Calculated properties

HSE06 predicts that Sr2HfZrO6 [P21/c] has a mean atomic volume of 13.7 Å³/atom.

r2SCAN predicts that Ca3AgRuO6 [No. 167] has a mean atomic volume of 12.7 Å³/atom.

r2SCAN predicts that LiLaSnP2 [No. 11] has a mean atomic volume of 25.7 Å³/atom.

r2SCAN+U+rVV10 gives α-MnSO4 a mean atomic volume of 11.9 Å³/atom. Measurements on MnSO4 (Cmcm) find a volume of 12.09 Å³/atom (diffraction).